Simulation summary

Crystal  Space group  experimental value  Theory  Computed energy band gap [eV]
tetragonal LaCuSb2  #129  band gap 0 eV (a metal, no gap)  DFT (PBEsol)  0.00